Benchmark for C4H16B2N2 (P-1)

Volume. Calculations give 7.55 Å³/atom with r²SCAN+rVV10. Measurements give 8.20 Å³/atom (103 K, diffraction).